Formula	Symmetry	Case	Theory	Remark	Result	experiment
orthorhombic strontium molybdate	Cmcm	temp. 300 K	r2SCAN meta-GGA	-	a-axis lattice thermal conductivity 4.2 W m-1 K-1; κL along b 3.7 W m-1 K-1; κL,c 2.9 W m-1 K-1	SrMoO4 (I41/a): thermal conductivity 4.2 W/(m K) (in the basal plane, 300 K); SrMoO4 (tetragonal, I41/a): thermal conductivity 4.2 W/(m K) (single crystal, along c, 300 K)
tetragonal Al8Fe4Hf	I4/mmm	-	DFT (PBEsol)	-	ρa(300 K) 17 μΩ·cm; ρc(300 K) 29 μΩ·cm	-
rhombohedral Bi2Te2S	R3m	-	r2SCAN and r2SCAN+rVV10	-	ε_inf 19.7; ionic contribution to the dielectric constant 60.4; refractive index n 4.44; optical anisotropy Δn 1.054; below-gap reflectance 0.399; electronic contribution to the polarizability 32.6 Å³ per formula unit	-
orthorhombic TaSr3As3O	Pnma	-	r2SCAN and r2SCAN+rVV10	-	ε_inf 6.67; ionic contribution to the dielectric constant 5.17; refractive index n 2.58; optical anisotropy Δn 0.355; below-gap reflectance 0.195; electronic contribution to the polarizability 34.5 Å³ per formula unit	-
trigonal MnZnSe2	P3m1	-	r2SCAN and PBEsol+U	signs depend on the cell's orientation	piezoelectric strain tensor component d15 3.7 pC/N; piezoelectric strain tensor component d22 -1.8 pC/N; piezoelectric strain tensor component d31 0.9 pC/N; piezoelectric strain tensor component d33 -1.3 pC/N	-
rhombohedral ZrSc3Li3Se8	R-3m	-	r2SCAN meta-GGA	-	one-dimensional r.m.s. amplitude of vibration of lithium atoms at 298 K 0.186 Å; one-dimensional r.m.s. amplitude of vibration of scandium atoms at 298 K 0.097 Å; one-dimensional r.m.s. amplitude of vibration of zirconium atoms at 298 K 0.102 Å; one-dimensional r.m.s. amplitude of vibration of selenium atoms at 298 K 0.093 Å	-
CaTi4(PO4)6	R-3	holes	r2SCAN with spin–orbit coupling	The holes are so heavy that they may hop rather than move in bands, which the calculation assumes	Seebeck coefficient at 300 K and a carrier concentration of 1e+18 cm⁻³ 796 μV/K; Seebeck coefficient at 300 K and a carrier concentration of 1e+19 cm⁻³ 598 μV/K; Seebeck coefficient at 300 K and a carrier concentration of 1e+20 cm⁻³ 399 μV/K; Seebeck coefficient at 300 K and a carrier concentration of 1e+21 cm⁻³ 196 μV/K	-
TiRhPdCu	Pmmm	-	r2SCAN meta-GGA	-	Tc with μ* = 0.10 0.00 K; Tc with μ* = 0.16 0.00 K	-
pirquitasite (silver zinc tin sulfide)	I-4	-	r2SCAN meta-GGA	-	mh* (Fröhlich model) 0.61 m₀; Fröhlich effective mass for electrons 0.16 m₀	-
monoclinic ScSbO4	P21/c	temp. 600 K	r2SCAN meta-GGA	-	wavenumber below which vibrational modes carry 50% of the heat current 94 cm^-1; wavenumber below which vibrational modes carry 90% of the heat current 251 cm^-1	-
monoclinic lithium monophosphide	P21/c	hole carriers	r2SCAN with spin–orbit coupling	The undoped crystal's own electrons and holes change the coefficient by 10 μV/K or more up to 10¹⁸ per cm³ at 900 K, and the second set's often at heavier doping and lower temperature too. Those values hang on the gap, and on giving electrons and holes the same relaxation time. r2SCAN usually makes a gap too narrow. HSE06 gives these bands a gap of 1.49 eV	Seebeck coefficient at 300 K and a carrier concentration of 1e+18 cm⁻³ 547 μV/K; Seebeck coefficient at 300 K and a carrier concentration of 1e+19 cm⁻³ 350 μV/K; Seebeck coefficient at 300 K and a carrier concentration of 1e+20 cm⁻³ 168 μV/K; Seebeck coefficient at 300 K and a carrier concentration of 1e+21 cm⁻³ 54 μV/K	-
rhombohedral In6AsO12	R-3	-	r2SCAN meta-GGA	-	mean phonon frequency 326 cm^-1; Debye characteristic temperature from the first moment of the phonon spectrum 626 K; widest gap in the phonon density of states 7 cm^-1; ZPE 60.7 meV atom⁻¹; constant-volume specific heat capacity at 298 K 0.393 kJ/(kg K)	-